DFT-HSE06 run on RaCr2Bi2 in I4/mmm, #139, 1 GPa finished: magnetic moment = 0.0 μB per atom
r2SCAN+D3(BJ) run on C2N2O6S2 in C2/c, #15, 1.5 GPa (remark: doubtful) finished: hole mass (harmonic mean over directions) = 7.201 m_e
PET-OMat-S (machine-learned potential) run on Ag8Pb in I4/mmm, #139 finished: elastic constant C44 = 26.90 GPa, Poisson's ratio (Hill average) = 0.396, longitudinal speed of sound in a polycrystal = 3.067 km/s, transverse speed of sound in a polycrystal = 1.273 km/s, elastic Debye temperature = 160.5 K
HSE06+D3(BJ) run on Ta3SBr7 in Cm, #8, uniaxial [010] strain of +3%, laterally clamped finished: calculated smallest direct gap = 1.596 eV, median energy of the optical transitions = 6.430 eV
DFT-PBEsol run on BaTl2Se2O8 in R-3m, #166, shear strain of +1.8% between the [0001] and [11-20] directions finished: electron effective mass = 0.56 electron masses
DFT-r2SCAN run on Mo3Cr2 in P4/mmm, #123, uniaxial [001] strain of +2.4%, laterally clamped finished: calculated band gap = 0.0 eV
AM05 run on NbIr in P4/mmm, #123, under uniaxial strain of +2% in the [001] direction finished: calculated band gap = 0.0 eV; vs measured: unstrained NbIr (phase not stated): band gap = 0 eV (a metal, no gap)
DFT-PBEsol run on Ca2CrN3 in P-1, #2 finished: shear modulus (Hill average) = 53.51 GPa, Young's modulus (Hill average) = 137.9 GPa, Poisson's ratio (Hill average) = 0.289, longitudinal speed of sound in a polycrystal = 7.052 km/s, transverse speed of sound in a polycrystal = 3.842 km/s
r2SCAN+rVV10 run on ordered Ge1.5Sn0.5C3 in R3m, #160 finished: density of states within about 0.2 eV of the Fermi level = 0.119 states/eV per atom
DFT-PBEsol run on 36H-SiC in P3m1, +0.5% biaxial strain in the (0001) plane finished: static dielectric constant = 11; vs measured: unstrained SiC (6H, P63mc): static permittivity = 10.2 (low frequency)
r2SCAN+D3(BJ) run on V2S5 in P21/m finished: volume = 20 Å³ per atom
DFT-PBEsol run on W2CoPt in Pmmm, #47 (remark: without LO-TO splitting) finished: highest zone-center phonon = 237 cm⁻¹
DFT-PBEsol run on MoRuIrO6 in P-3m1, #164, 6 GPa (remark: doubtful: the cell isn't fully relaxed) finished: volume = 9 Å³ per atom
MS-PBEl run on HfN (hafnium(III) nitride) in P6_3/mmc, #194, under uniaxial strain of -0.75% in the [0001] direction finished: volume = 11 Å³ per atom; vs measured: unstrained HfN (Fm-3m): volume = 11.53 Å³/atom (diffraction)
DFT-PBEsol run on SrRuTeO6 in P312, #149 finished: bulk modulus = 101 GPa
GW (G0W0 from PBE) run on 2H-tantalum disulphide finished: density of states within about 0.2 eV of the Fermi level = 0.733 states/eV per atom
DFT-PBEsol run on EuPd3B in Pm-3m, #221 finished: lattice constant a = 4.295 Å, density = 10.10 g/cm³, mean distance to the nearest neighbour = 2.325 Å; vs measured: a = 4.196 Å (diffraction)
DFT-r2SCAN run on YInCu2Te4 in P2/m, #10 finished: formation energy = -0.6 eV per atom
PET-OMat-S (machine-learned potential) run on CoNiPt2 in Pmm2, #25 finished: transverse speed of sound in a polycrystal = 2.435 km/s, elastic Debye temperature = 340.4 K
G0W0+BSE run on RbBrCl2 in R-3m, #166, biaxial ε_∥ = -2%, (0001) plane finished: binding energy of the lowest direct exciton = 2.605 eV, energy of the lowest bright exciton = 4.327 eV, refractive index at 589 nm with excitons = 1.870
DFT-HSE06 run on ScAgGe2 in P4/nmm, #129 finished: lowest optical phonon at the zone centre (negative if imaginary) = 59.44 cm⁻¹
PET-OMAD-S (machine-learned potential) run on Sr4Ir4Ga2SiGe in I4mm, -1.2% uniaxial strain along [100] finished: volume = 23 Å³ per atom
sX-LDA run on PbZrSn2O7 in P2_1/m, #11 finished: calculated smallest direct gap = 3.611 eV
TASK run on C4H6 in C2/m finished: calculated smallest direct gap = 6.314 eV